We ran PBE+D3(BJ) on monoclinic Si2Se3S (Cm) and found that its formation energy is -0.46 eV per atom. When the neutral Ca vacancy in tetragonal Cu2CaSrO4 (P4/mmm) (32-atom cell) is calculated with GGA-PBE, the mean outward shift of the defect site's first shell of neighbours is 0.142 Å and the largest shift of a host atom is 0.143 Å. We ran GGA-PBE on the (110) surface plane of tetragonal FeCrV2 (P4/mmm) (8.1 Å film) (remark: doubtful) and found that its work function is 4.71 eV. We ran LDA on the (010) surface plane of orthorhombic NbTaB2 (Amm2) (9.8 Å film) and found that its density of states within about 0.2 eV of the Fermi level is 0.508 states/eV per atom. When a Hf atom occupying a Zr lattice site in trigonal TiZrS3Se (P3m1) (1 in 4) is calculated with r²SCAN+D3(BJ), the substitution energy is -0.12 eV. When the (001) surface plane of rock-salt InN (Fm-3m) (11.6 Å film) is calculated with LDA (remark: doubtful), the work function is 4.63 eV. When tetragonal SnSi2 (I-4m2) is calculated with PBE0@PBE, the calculated band gap is 1.40 eV. When HgZnSeS (P3m1) is calculated with GGA-PBE, the elastic constant C44 is 17.49 GPa, the Poisson's ratio (Hill average) is 0.334, the longitudinal speed of sound in a polycrystal is 3.483 km/s, the transverse speed of sound in a polycrystal is 1.738 km/s and the elastic Debye temperature is 198.3 K. We ran EAM (force field) on the (001) surface plane of orthorhombic Cu2Ti (Cmcm) (6.5 Å film) and found that its surface energy is 1.56 J/m². When the neutral Se vacancy (site 2 of 2) in monoclinic Ag3KSe2 (C2/m) (36-atom cell) is calculated with rSCAN, the calculated widest gap near the Fermi level is 0.805 eV and the calculated gap between filled and empty levels is 0.805 eV. In experiments on undoped Ag3KSe2 (C2/m), the band gap is 1.0 eV (powder, UV-vis spectroscopy). We ran LDA on the (100) surface of CoNiGeSi (P21) (13.7 Å film) and found that its density of states within about 0.2 eV of the Fermi level is 0.548 states/eV per atom. When orthorhombic ScHO2 (Cmc21) is calculated with r²SCAN+D3(BJ) (remark: doubtful), the hole mass (harmonic mean over directions) is 1.089 m_e.